First-principles data

At the PET-OMat-S (machine-learned potential) level, Cd5Zn3SSe7 [R3m] shows an energy of formation of -0.6 eV/atom.
According to DFT-PBEsol, Ge2Pd2Sr [I4/mmm] has a volume of 19 Å³/atom.
According to DFT-r2SCAN, Cu3VSe2S2 [Cmm2] (+2.4% biaxial strain in the (010) plane) has a lattice constant a of 7.801 Å, a lattice constant b of 7.758 Å, a lattice constant c of 5.607 Å, a density of 4.538 g/cm³, a mean distance to the nearest neighbour of 2.275 Å and a shortest distance from Se to its first shell of neighbours of 2.341 Å.
At the PET-MAD-S 1.6 (machine-learned potential) level, Al2GaInN4 [Cm] ([001] axis strained uniaxially by +3%) shows an energy relative to the unstrained cell of 9.044 meV/atom and a uniaxial stress, positive in tension of 8.163 GPa.
At the HSE06+D3(BJ) level, Br4Cs6O [R-3c] ((0001) plane strained biaxially by -0.8%) shows a calculated smallest direct gap of 2.925 eV.
According to DFT-r2SCAN, Si7Sn3 [R3m] (remark: without LO-TO splitting) has a top optical phonon of 486 cm-1.
According to DFT-r2SCAN, O2Si [P6_222] ([1-100] axis strained uniaxially by -0.75%) has a mean electron mass of 0.52 m_e. Experimentally, O2Si (amorphous) has an electron mass of 0.5 m_e (film, tunnelling effective mass, thermally grown thin oxide, Fowler-Nordheim tunnelling).
At the optB88-vdW level, Ba3O9Ti2Zr [P4mm] ([100] axis strained uniaxially by +2%) shows a calculated smallest direct gap of 1.990 eV.
At the PBE+U level, MnO6RhSr3 [C2/c] shows an energy of formation of -2.5 eV/atom.
According to DFT-PBEsol, GeO4Zr [P2_1/m] ([010] axis strained uniaxially by +1%) has a mean electron mass of 1.25 m_e.
At the DFT-PBEsol level, AlN4Sc2Y [C2] ((100) plane strained biaxially by -1.5%) shows a volume of 11 Å³/atom.
According to PBE0, beta-GeTe has a calculated smallest direct gap of 0.840 eV.
At the DFT-PBEsol level, Mn3SiW2 [P6_3/mmc] shows a volume of 12 Å³/atom.
At the EAM (force field) level, TaMo3 [Pm-3m] shows a volume of 17 Å³/atom.
According to GW (G0W0@PBEsol), AlGaN2 [P3m1] ((0001) plane strained biaxially by +0.5%) has a calculated smallest direct gap of 4.259 eV.
According to SevenNet-l3i5 (machine-learned potential), Ru7Co [Pmmm] (+0.8% biaxial strain in the (001) plane) has an energy relative to the unstrained cell of 2.370 meV/atom and a mean in-plane stress, positive in tension of 3.483 GPa.
At the Stillinger-Weber (force field) level, HgTe2Zn [P-4m2] (uniaxial [110] strain of -2.25%, laterally clamped) (remark: without LO-TO splitting) shows a top optical phonon of 266 cm-1.
According to GFN1-xTB (tight binding), Ge5Si3Sn2 [I-4m2] ((001) plane strained biaxially by +1.2%) has an energy relative to the unstrained cell of 2.055 meV/atom and a mean in-plane stress, positive in tension of 1.083 GPa.
At the DFT-PBE level, rhombohedral perovskite AlLaO3 ((0001) plane strained biaxially by +0.8%) shows a volume of 11 Å³/atom. When unstrained AlLaO3 (R-3c) is measured, the volume is 11.05 Å³/atom (diffraction).
According to MACE-MPA-0 (machine-learned potential), Ga2AlP3 [Cmc21] (Cmc21 order with 44% unlike pairs) has a volume of 21 Å³/atom.
At the DFT-PBE level, Ti2SiGe [Pmmm] (-2.4% biaxial strain in the (100) plane) shows a volume of 15 Å³/atom.
At the DFT-r2SCAN level, CoGeNiSi [Pmc2_1] shows a density of states within about 0.2 eV of the Fermi level of 0.325 states/eV per atom.
At the DFT-PBEsol level, O4SiSn [F-43m] (remark: without LO-TO splitting) shows a top optical phonon of 1080 cm-1.
According to DFT-PBEsol, AlGaTa6 [Pm-3] (in the unit cell of Mo6GaAl) has a mean distance to the nearest neighbour of 2.523 Å and a mean distance from the Ta site to its 14 nearest neighbours of 2.858 Å.